[PBEsol] (11-20) Na2LiSbO4 surface (space group P-6m2), slab thickness = 9.0 Å: computed band gap = 0.00 eV
[rev-vdW-DF2] PtSeTe (space group P3m1), free-standing 2D crystal, number of layers: 4: computed band gap = 0.00 eV
[HSE06@PBE] beta-SiC: computed band gap = 2.28 eV; vs observed: band gap = 2.3 eV (β (cubic, 3C))
[AM05] WZrSe4, free-standing 2D crystal: computed band gap = 0.00 eV
[revPBE] Re3Ni, (0001)-cut slab, about 9 Å thick, with platinum in place of the outermost nickel: computed band gap = 0.00 eV
[PBE0] ScInN2 (space group Pmmn): computed band gap = 3.64 eV
[PBE] Cd3SSeTe (space group Cm): computed band gap = 0.42 eV
[HSE06@PBE] Si3N4, (0001) film, about 7 Å thick: computed band gap = 3.34 eV
[HSE06@PBE] (110) zincblende CdTe surface (space group F-43m), slab thickness = 9.2 Å: computed band gap = 2.17 eV; vs observed: bulk CdTe (F-43m): band gap = 1.49 eV (300 K)
[WC] YSc2AlN4 (space group Pmmm) (remark: doubtful: the gap is so narrow that the bands may be crossed or inverted): computed band gap = 0.13 eV
[HSE06@PBE] M'-type YTaO4: computed band gap = 5.93 eV; vs observed: optical gap = 5.1 eV (at an unstated temperature, from absorption and luminescence, on a powder)
[GW (G0W0@PBE)] orthorhombic GeSe: computed band gap = 0.88 eV; vs observed: band gap = 1.16 eV (orthorhombic)
[HSE06@PBE] (11-20) GaAlSb2 surface (space group R3m), slab thickness = 13.0 Å: computed band gap = 1.09 eV
[PBEsol] (001) scheelite-type NaO4I surface, slab thickness = 11.7 Å: computed band gap = 2.04 eV
[LDA] (101) t-ZrO2 surface, slab thickness = 14.7 Å: computed band gap = 3.48 eV; vs observed: bulk ZrO2 (tetragonal, P42/nmc): band gap = 5.8 eV
[PBEsol] Sn2Sb2SeTe4 (space group Cm), (010) surface, 9.1 Å film: computed band gap = 0.00 eV